Computed values

evGW@r2SCAN run on NbCuO3 in P21/c, (001) in-plane biaxial strain of -2% finished: calculated band gap = 1.55 eV [expt.: unstrained NbCuO3 (C2/m): band gap 2.0 eV (approximate value)]
HSE06+D3 run on alpha-bismuth telluride finished: calculated band gap = 0.80 eV [expt.: band gap 0.13 eV (298 K)]
HSE run on Bi2Sc6SbTe3 in C2/m, -4.5% biaxial (001) strain at constant perpendicular cell length finished: calculated band gap = 0.00 eV
r²SCAN run on Sn4Zn4Se7Te in P3m1 finished: calculated band gap = 0.00 eV
r²SCAN run on InAu in Pnma, +3.6% uniaxial deformation along [100] finished: calculated band gap = 0.00 eV [expt.: unstrained InAu (phase not stated): band gap 0 eV (a metal, no gap)]
mTASK run on KIBr2 in P63/mmc finished: calculated band gap = 3.10 eV
B1WC run on Lu2CCl2 in R-3m, at 2 GPa finished: calculated band gap = 1.79 eV
HSE run on CdB2O4 in I4/m, -3.6% uniaxial strain along [001] finished: calculated band gap = 4.22 eV
SG4 run on Be4Mg2Se3Te3 in P3m1 finished: calculated band gap = 0.88 eV
HSE run on calcium iridate (CaIrO3) in P6322, 4 GPa finished: calculated band gap = 0.00 eV [expt.: CaIrO3 (post-perovskite, Cmcm) at ambient pressure: band gap 0.34 eV (resistivity)]
DD-PBE0 run on MnCa2S3 in P-3m1 (remark: not the ground state) finished: calculated band gap = 2.12 eV
r²SCAN run on In3AuPd5 in P63/mcm, 2.5 GPa finished: calculated band gap = 0.00 eV
HSEsol run on Ni10Mg2As3P in C2, (010) in-plane biaxial strain of -1.5% finished: calculated band gap = 0.00 eV
HLE17 run on Pb4Se3Te in P4mm finished: calculated band gap = 0.92 eV
r2SCAN+D3(BJ) run on AlPd7 in Fm-3m finished: calculated band gap = 0.00 eV
HSE run on ZnTiCl6 in R-3 finished: calculated band gap = 2.91 eV